1. Ba4Pt4In2SnPbGe8 [No. 107]: HSEsol computed VBM–CBM gap 0.00 eV
2. Cu5In [No. 189], Cd atom occupying an In lattice site (Cd_In), on 1 of 6 sublattice sites: r2SCAN+SOC (remark: doubtful: it includes the strain energy of another functional's geometry) energy of substitution 0.17 eV
3. V2TiMoO8 [Immm], N substituting for O (next to 1 Mo, 1 Ti and 1 V), 1 in 24: r2SCAN energy of substitution 2.96 eV
4. (010) Mn2Rh3Si surface [No. 65], 12.6 Å thick layer: HSE06 (remark: doubtful: it includes the strain energy of another functional's geometry) specific surface energy 2.02 J m-2
5. TiS5 [No. 63], atomically thin sheet, 2 ML: rVV10 computed VBM–CBM gap 0.00 eV
6. TiSn3S6Se2 [No. 164], neutral Se vacancy (V_Se), 36-atom cell, μ_i = μ_i(pure element): PET-OMat-S+D3(BJ) (machine-learned potential) (remark: doubtful) formation enthalpy 1.22 eV
7. CaMgS2O8 [No. 164], Au atom occupying a Mg lattice site (Au_Mg), on 1 of 6 sublattice sites: PBEsol total magnetization of the cell 1 μB, maximum spin magnetic moment on a single atom 0.527 μB
8. Ga2PbBr6 [No. 146], Ge atom occupying a Ga lattice site (Ge_Ga) (site 1 of 2), on 1 of 8 sublattice sites: TM total magnetization of the cell 0.998 μB, maximum spin magnetic moment on a single atom 0.251 μB
9. Co2PtNi [I4/mmm], (100) surface, 5.4 Å film: r2SCAN work function φ 4.83 eV
10. V2Mn3Ru3 [No. 160], Co atom occupying a Ru lattice site (Co_Ru) (site 2 of 3), on 1 of 12 sublattice sites: PET-OMat-S (machine-learned potential) energy of substitution 0.20 eV
11. Ag3In5 [Pmm2], neutral In vacancy (site 3 of 5), 32-atom cell, In-rich: PBEsol formation enthalpy 0.32 eV
12. PdHgRh2O6 [No. 65], F atom occupying an O lattice site (F_O) (2-fold site), on 1 of 18 sublattice sites: PBEsol electronic DOS in a window of about ±0.4 eV centered on the Fermi energy 0.586 states/eV per atom
13. B2 cobalt monoaluminide, Rh atom occupying a Co lattice site (Rh_Co), on 1 of 16 sublattice sites: LDA electronic DOS in a window of about ±0.4 eV centered on the Fermi energy 0.474 states/eV per atom
14. barium silicide (BaSi2), thin (010)-oriented layer, about 8 Å thick, with calcium in place of the outermost barium: PBEsol work function φ 3.69 eV
15. ScFe6Ge4 [No. 166]: r2SCAN (remark: not the ground state) lattice constant a 5.089 Å, cell length c 20.17 Å, mass density 7.382 g/cm3, average nearest-neighbour interatomic distance 2.513 Å, minimum interatomic distance 2.488 Å [measured: a = 5.071 Å (295 K, powder X-ray diffraction)]
16. (11-20) La2PTe surface [No. 160], 4.2 Å thick layer: PBEsol work function φ 3.15 eV